formula	symmetry	system	functional	result	measured
SrMgO₂	Cmcm, no. 63	-	hybrid DFT (HSE06)	calculated direct band gap 5.186 eV; m_h* (harmonic average over directions) 1.240 m0	-
Cs₂GeF₂Br₂Cl₂	Fmmm, no. 69	-	LC-ωPBE	calculated direct band gap 9.345 eV	-
CO₂	P4₂/mnm, no. 136	at p = 2 GPa	sX-LDA	calculated direct band gap 8.612 eV; m_h* (harmonic average over directions) 2.468 m0	-
Li₂HfBr₆	P3̄1m, no. 162	-	DFT (LDA)	calculated direct band gap 3.084 eV	-
TlNbF₈	Amm2, no. 38	-	GW (G0W0@HSE06)	calculated direct band gap 5.861 eV	-
Ba2SrSn2O7	I4/mmm	at 10 GPa	DFT (r2SCAN)	calculated direct band gap 3.952 eV	-
C₆F₈O₄	P1̄, no. 2	at p = 6 GPa	TPSSh	calculated direct band gap 4.142 eV	-
C₅H₅Br₂N	Pca2₁, no. 29	at p = 6 GPa	HSE06+D3(BJ)	calculated direct band gap 3.015 eV	-
C₅H₄N₂O₃Se₂	P1̄, no. 2	at p = 2 GPa	evGW0@PBEsol	calculated direct band gap 4.181 eV	-
NaLaIn₂Cl₆	R3, no. 146	-	DFT-PBEsol	calculated direct band gap 3.485 eV	-
1T-HfS₂	-	-	HSE06+D3	calculated direct band gap 2.829 eV; m_h* (harmonic average over directions) 0.797 m0	-
TiSnPtS6	P3m1	-0.8% biaxial strain in the (0001) plane	DFT (LDA)	calculated direct band gap 0.492 eV	-
C7H7IN2S	P-1	at 2 GPa	HSE06+D3	calculated direct band gap 4.046 eV; m_h* (harmonic average over directions) 1.829 m0	-
LaScAl₂O₆	P3̄m1, no. 164	-	hybrid DFT (HSE06)	calculated direct band gap 5.272 eV; optical transition energy (median) 10.92 eV	-
Rb₂AgYF₆	Fm3̄m, no. 225	in the Rb₂KYF₆ lattice	hybrid DFT (HSE06)	calculated direct band gap 5.212 eV; optical transition energy (median) 15.83 eV	-
CdSiO₃	R3̄, no. 148	-	B1WC	calculated direct band gap 4.047 eV	CdSiO3 (P21/c): band gap = 5.1 eV (powder, 10 K, synchrotron UV-VUV luminescence excitation edge)
Zn₃STe₂	P3m1, no. 156	-	GW (G0W0@PBE)	calculated direct band gap 1.217 eV	-
Al6TeO12	R-3	-	SOGGA11-X	calculated direct band gap 8.029 eV	-
alpha-Bi₂O₃	-	+4.5% (001) biaxial strain	HLE16	calculated direct band gap 3.482 eV	unstrained Bi2O3 (β, tetragonal, P-421c): band gap = 2.58 eV
Pb₂Se₃	C2/c, no. 15	-	M06-SX	calculated direct band gap 1.282 eV	-
KHgN3O6	R3	-	CAM-B3LYP	calculated direct band gap 7.184 eV	-
CrN₂	P6₃/mmc, no. 194	-	B3LYP	calculated direct band gap 1.157 eV	-
Bi3GaS3Te3	Pm	+2.4% biaxial strain in the (001) plane, other dimensions held	hybrid DFT (HSE06)	calculated direct band gap 1.318 eV; optical transition energy (median) 3.577 eV	-
ScB₃N₄	Cm, no. 8	-	DFT-PBEsol	calculated direct band gap 1.148 eV	-